compound	space group	system	method	remark	result	expt.
CaZrO3	No. 161	temperature: 300	PBEsol	-	largest principal value of the PBEsol BTE lattice thermal conductivity tensor at 300 K 8.16 W m-1 K-1; orientation-averaged κ_ph at 300 K with all elements monoisotopic, from PBEsol Boltzmann transport 8.11 W m-1 K-1; four-phonon scattering fraction for heat-carrying phonons at 300 K (BTE, PBEsol) 5 %; PBEsol BTE phonon MFP at 50% thermal conductivity accumulation at 300 K 42.2 nm	-
AgI	No. 8	-	r²SCAN	without LO-TO splitting	highest Γ-point phonon frequency 140 1/cm	AgI (P63mc): highest zone-centre phonon 112 cm⁻¹ (nanostructure, Raman scattering)
Y2CuO2	I4/mmm	wavelength: 555, thickness: 200	PBEsol	-	smallest eigenvalue of the plasma frequency tensor 0.68 eV; second-largest principal plasma energy ħω_p as a fraction of the largest 1; optical transmission window width above the lowest-energy plasmon 0.00 eV; R at 555 nm 29 %; negative of the ratio of the real to the imaginary part of the permittivity at 555 nm 0.00; lightness in CIE L*a*b* colour space 59	-
gamma-MgH2	Pbcn	(111) surface	r²SCAN	-	surface energy 0.62 J m-2	-
KTa3O5F6	No. 174	-	r²SCAN	without LO-TO splitting	highest Γ-point phonon frequency 921 1/cm	-
K2LuInSe4	No. 166	-	r²SCAN	-	strongest Raman mode frequency 171 1/cm; dS/dΩ of the strongest Raman line with ω > 50 cm⁻¹ 242.2 10⁻⁹ per cm and steradian; total Raman dS/dΩ (non-LO modes with ω > 50 cm⁻¹) 633.1 10⁻⁹ per cm and steradian; area fraction of the most intense Raman band among all bands above 50 cm⁻¹ (excluding longitudinal modes) 38 %; maximum zone-center phonon frequency without the nonanalytic correction 206 1/cm	-
UScC2	R-3m	wavelength: 633, thickness: 10	PBEsol, for the best-conducting or the mean polarisation	above a zero of ε1 at 1.01 eV that is too damped to count	energy of the first plasmon for the polarisation of highest conductivity or averaged over polarisations 17.53 eV	-
AcBiNb2O8	No. 5	-	r²SCAN	-	crystallographic density D_x 7.40 g/cm3; crystal binding energy relative to isolated atoms 6.29 eV per atom	-
ScOBr	No. 59	-	G₀W₀@r2SCAN	-	G0W0-corrected r2SCAN minimum direct band gap 6.31 eV; energy difference between the lowest direct and fundamental quasiparticle gaps (G₀W₀, r²SCAN starting point) 0.00 eV	-
BaGaSn	No. 156	-	r2SCAN+rVV10	-	crystallographic density D_x 5.74 g/cm3; energy relative to competing phases 10 meV per atom; crystal binding energy relative to isolated atoms 3.59 eV per atom; N(E_F) 0.43 per eV per atom	-
Ti4InC2S	No. 187	-	r²SCAN	-	crystallographic density D_x 5.47 g/cm3; energy relative to competing phases -2 meV per atom; crystal binding energy relative to isolated atoms 6.03 eV per atom; N(E_F) 0.26 per eV per atom	-
AgSiAs	No. 160	-	r2SCAN with independent particles and r2SCAN's gap, at long wavelengths	-	Δn(ω→0) in the IPA 0.008; independent-particle refractive index in the long-wavelength limit 3.41	-